Simulation summary

TlCu₃Se₂ (C2/m, #12); r²SCAN; volume: 19.7 Å³ per atom
Sr₂Nb₂O₇ (Cmc2₁, #36); r²SCAN; volume: 13.9 Å³ per atom [expt.: volume 13.58 Å³/atom (diffraction)]
TaAu (P4/mmm); PBEsol; volume: 17.0 Å³ per atom
ScBi₂SeS₃Cl (Cm, #8), biaxially strained by +1.5% in the (001) plane; PET-OMat-S+D3(BJ) (machine-learned potential) (remark: doubtful: it relaxed to a cell whose proportions differ from the given one's by over 8%); volume: 23.5 Å³ per atom
Sn5ZnSe3Te3 (P3m1); PET-MAD-S 1.6 (machine-learned potential); volume: 35.8 Å³ per atom
cubic perovskite AgTaO₃; PET-OMat-S (machine-learned potential); volume: 12.8 Å³ per atom [expt.: AgTaO3 (R3c): volume 12.10 Å³/atom (diffraction)]
NiAlPb (F-43m); WC; volume: 18.5 Å³ per atom
ordered Mg₀.₆Zn₀.₄S₀.₄Te₀.₆ (Imm2, #44); PET-OMat-S (machine-learned potential); volume: 27.9 Å³ per atom
Ba2FeNbO6 (P4/mmm), started as P4/mmm; MACE-MPA-0 (machine-learned potential); volume: 14.0 Å³ per atom
AtBr₂Cl (Cmc2₁, #36); rVV10 (remark: doubtful: it relaxed to a cell whose proportions differ from the given one's by over 8%); volume: 33.6 Å³ per atom
C₁₃H₆F₃I₂N (P2₁2₁2₁, #19), under an applied pressure of 2 GPa; LDA; volume: 11.4 Å³ per atom [expt.: C13H6F3I2N (P212121) at ambient pressure: volume 13.91 Å³/atom (120 K, diffraction)]
ordered AgCuAl₀.₅In₀.₅GaSe₂Te₂ (C2, #5), biaxially strained by +2% in the (100) plane; CHGNet 0.3.0 (machine-learned potential); volume: 27.6 Å³ per atom
ZrGeSi2O8 (P3); rigid-ion Morse (force field); volume: 20.3 Å³ per atom
ordered VReS₁.₅Te₂.₅ (P3m1, #156); rVV10; volume: 23.1 Å³ per atom
Cr₃B₄ (Immm, #71); HSE06; volume: 7.7 Å³ per atom [expt.: volume 8.20 Å³/atom (diffraction)]
CaV₂O₆ (C2/m, #12); HSE06; volume: 15.2 Å³ per atom